Crystal  Symmetry  System  Theory  Remark  Result  lab value
yttrium iridium silicide Y3Ir3Si  C2/m  -  r2SCAN  -  total magnetic moment per atom 0.00 Bohr magnetons per atom  -
hafnium gallium germanide Hf2GaGe  Pmma  -  r2SCAN  -  bulk modulus B_0 136 GPa  -
lead iridium oxide Pb4Ir4O13  F-43m  -  r2SCAN  -  volume per atom 12.9 Å³ per atom  -
copper magnesium cobalt oxide Cu3Mg5CoO9  P-1  (010) slab  r2SCAN  may be polar  specific surface energy 1.12 J m⁻²  -
L12 Pt3Sn  -  -  LDA  -  formation energy -0.39 eV/atom  formation enthalpy -200.8 kJ/mol, or -0.5204 eV/atom (298 K, direct calorimetry)
TiSi15C16  P3m1  -  r2SCAN  -  formation energy -0.26 eV/atom  -
potassium iron aluminum oxide K2FeAlO4  C2221  (001) slab  r2SCAN+U  -  specific surface energy 1.19 J m⁻²  -
lithium lanthanum palladium boride LiLaPd6B  P42/mmc  -  r2SCAN  -  calculated density 9.36 g/cm^3; formation energy with respect to competing phases -47 meV/atom; E_coh per atom 4.66 eV/atom; electronic DOS g(E_F) 0.23 per eV per atom  -